DFT results

When orthorhombic TiWGe2 in #25 (-2.25% uniaxial deformation along [001]) is calculated with PET-MAD-S 1.6 (machine-learned potential), the volume per atom is 15.6 Å3/atom.

When tetragonal copper(II) sulphide in #131 is calculated with optB88-vdW, the volume per atom is 18.6 Å3/atom. In experiments on CuS (P63/mmc), the volume is 16.97 Å³/atom (diffraction).

When Ti2NbN3 in Immm (+0.75% biaxial strain in the (001) plane) is calculated with r2SCAN meta-GGA, the volume per atom is 10.0 Å3/atom.

When monoclinic Fe3OsB4 in #6 (-1% biaxial strain parallel to (001)) is calculated with PET-OMat-S (machine-learned potential), the volume per atom is 8.6 Å3/atom.

We ran PBE+D3(BJ) on hexagonal W3NbS8 in #187 (-1% biaxial strain parallel to (0001)) and found that its volume per atom is 17.4 Å3/atom.

We ran DFT-LDA on GeF4 in I4/mmm (remark: doubtful: it relaxed to a cell whose proportions differ from the given one's by over 8%) and found that its volume per atom is 10.8 Å3/atom. When GeF4 (I-43m) is measured, the volume is 16.50 Å³/atom (diffraction).

We ran DFT-LDA on tetragonal CuBiSeO in #129 and found that its volume per atom is 16.8 Å3/atom.

When trigonal In3PAsSb in #156 is calculated with DFT (PBEsol), the volume per atom is 29.3 Å3/atom.

We ran DFT (PBE) on orthorhombic TaZrGe2 in #25 (at 10 GPa) and found that its volume per atom is 17.2 Å3/atom.

We ran GFN1-xTB (tight binding) on trigonal platinum disulphide in #164 and found that its volume per atom is 16.1 Å3/atom. Experiment gives it a volume of 18.26 Å³/atom (diffraction).

We ran MACE-MPA-0 (machine-learned potential) on monoclinic AlGa3B2N6 in #8 (at 10 GPa) and found that its volume per atom is 9.0 Å3/atom.

When hexagonal AgCaP in #189 is calculated with DFT (PBE), the volume per atom is 20.2 Å3/atom. Measurements on it find a volume of 19.93 Å³/atom (diffraction).

We ran DFT (PBEsol) on monoclinic Al2Ga2N3As in #6 and found that its volume per atom is 13.4 Å3/atom.

When orthorhombic VNbO5 in #31 (-2% uniaxial deformation along [010]) is calculated with PET-OMat-S (machine-learned potential), the volume per atom is 13.6 Å3/atom.

When rhombohedral Al2PAs in #160 (+0.75% biaxial strain parallel to (0001)) is calculated with MACE-MPA-0 (machine-learned potential), the volume per atom is 22.1 Å3/atom.

We ran DFT (PBE) on Ba2TiRuO6 in Fm-3m and found that its volume per atom is 13.1 Å3/atom.